Formula  Space group  System  Functional  Remark  Result  experimental value
D022 Pt$_3$V  I4/mmm  -  BEEF-vdW, with its ensemble's spread  -  heat of formation -0.43 eV atom⁻¹  formation enthalpy -110 kJ/mol (direct synthesis calorimetry at 1473 K)
rhombohedral B4C  R-3m  on the r2SCAN structure  AFQMC  in a supercell of 15 atoms, carried to the infinite crystal by the RPA  V/N 7.4 Å^3/atom  -
Nd$_3$Te$_4$  I-43d  -  B3LYP  4f levels left out  theoretical E$_g$ 0.00 eV  -
zinc-blende CuF  -  -  AM05  -  unit-cell edge length a 4.791 Å  -
zinc-blende BeTe  -  using the r²SCAN-relaxed structure  G0W0@r2SCAN, plus r2SCAN's shift by spin-orbit coupling  -  theoretical E$_g$ 2.97 eV  band gap 2.8 eV (zinc blende, 300 K, indirect, optical reflection)
Fe2As  P4/nmm  -  vdW-DF-cx  -  V/N 12.3 Å^3/atom  volume 13.10 Å³/atom (diffraction)
BiPdLa  F-43m  -  r2SCAN+rVV10  -  heat of formation -1.09 eV atom⁻¹  -
GdK$_3$F$_6$  P2$_1$/c  -  BLYP  -  net spin moment 0.70 μ_B/atom  -
Cr$_2$FeO$_4$  Fd-3m  -  LAK  -  theoretical E$_g$^dir 0.90 eV  Cr2FeO4 (Fddd): band gap 2.5 eV (single crystal, 10 K, optical conductivity onset from reflectivity)
GaLiO$_2$  Pna2$_1$  -  BLYP  -  static k value 7.5  static permittivity 8.5 (for longitudinal-wave transducer element)
Na2Zn3(SeO3)4  C2/c  -  vdW-DF3-opt2  -  theoretical E$_g$ 3.52 eV  -
Eu2ZnGe2OS6  P-421m  -  r2SCANh  -  unit-cell edge length a 9.382 Å; cell length c 6.162 Å  a = 9.397, c = 6.159 Å (powder XRD)
CoZr$_2$  I4/mcm  -  DFT (PBE)  -  Zr spin moment 0.00 μB; Co spin moment 0.00 μB  -
cotunnite-type SrH$_2$  Pnma  -  SCAN  -  unit-cell edge length a 6.298 Å; unit-cell parameter b 3.813 Å; cell length c 7.267 Å  a = 6.382, b = 3.874, c = 7.322 Å (powder X-ray diffraction, on the paper's own axes)
W  Im-3m  -  PBE+D3  -  C$_{33}$ 549 GPa; C$_{44}$ 156 GPa; C$_{66}$ 156 GPa  C44 160.7 GPa (single crystal, 298 K)
bertrandite Be$_4$Si$_2$O$_9$H$_2$  -  -  r2SCAN+rVV10  -  C$_{33}$ 242 GPa; C$_{44}$ 97.6 GPa; C$_{66}$ 64.8 GPa  -
diaspore (AlO(OH))  Pnma  -  r2SCAN0  -  unit-cell edge length a 9.353 Å; unit-cell parameter b 2.824 Å; cell length c 4.383 Å  a = 9.421, b = 2.845, c = 4.401 Å (diffraction, on the paper's own axes)
NiYC$_2$  Amm2  -  HSE06+D3  -  unit-cell edge length a 3.516 Å; unit-cell parameter b 4.441 Å; cell length c 5.945 Å  a = 3.573, b = 4.508, c = 6.035 Å (orthorhombic CeNiC2-type, Amm2 setting, powder XRD, on the paper's own axes)
Mn$_3$B$_4$  Immm  -  vdW-DF2  -  V/N 8.3 Å^3/atom  volume 8.24 Å³/atom (diffraction)
D03 AlFe$_3$  -  -  vdW-DF-cx  -  V/N 11.4 Å^3/atom  -
B1 PbS  -  -  B3LYP  -  Debye characteristic temperature 227 K  Debye temperature 227 K (cubic, single crystal)
bunsenite (NiO)  -  -  r2SCAN+rVV10  with HSE06's ε∞  ω$_{max}$(Γ) with LO-TO splitting 605 cm⁻¹; LO phonon frequency at Γ 605 cm⁻¹  zone-centre LO phonon 577 cm⁻¹ (298 K, neutron scattering)
RhSb$_3$  Im-3  -  r2SCAN+D4  -  unit-cell edge length a 9.276 Å  a = 9.229 Å (skutterudite, 298 K)
spinel Cr$_2$HgS$_4$  -  -  HSE06, corrected for spin-orbit coupling  -  heat of formation -0.87 eV atom⁻¹  -
ZnBaP$_2$O$_7$  P-1  -  DFT (PBEsol)  -  heat of formation -2.47 eV atom⁻¹  -
wurtzite CdSe  P63mc  -  HSE06+D3  -  electronic part of the relative permittivity (ε$_{el}$) 5.94  electronic permittivity 6.2
CdSb  Pbca  -  r2SCAN+D3  -  effective isotropic shear modulus μ 22.1 GPa; isotropic Young's modulus 57.8 GPa; effective isotropic Poisson ratio 0.304; C$_{11}$ 73.6 GPa; C$_{12}$ 36.9 GPa; C$_{13}$ 31.8 GPa  -
bixbyite Sc$_2$O$_3$  -  -  DFT (PBEsol)  -  electronic part of the relative permittivity (ε$_{el}$) 4.64  electronic permittivity 4 (square of refractive index)
Na2ZnGe2Se6  I4/mcm  -  revPBE  -  unit-cell edge length a 8.189 Å; cell length c 19.303 Å  a = 7.757, c = 18.734 Å (293 K, diffraction)
AlV$_2$C MAX phase  P6$_3$/mmc  -  MS2  -  V/N 11.8 Å^3/atom  -
UAs$_2$  P4/nmm  -  optB86b-vdW  -  heat of formation -0.67 eV atom⁻¹  formation enthalpy -251 kJ/mol (298 K)
Sn$_4$Ni$_3$  C2/m  -  DFT (r2SCAN)  -  binding energy per atom relative to free atoms 3.99 eV atom⁻¹  -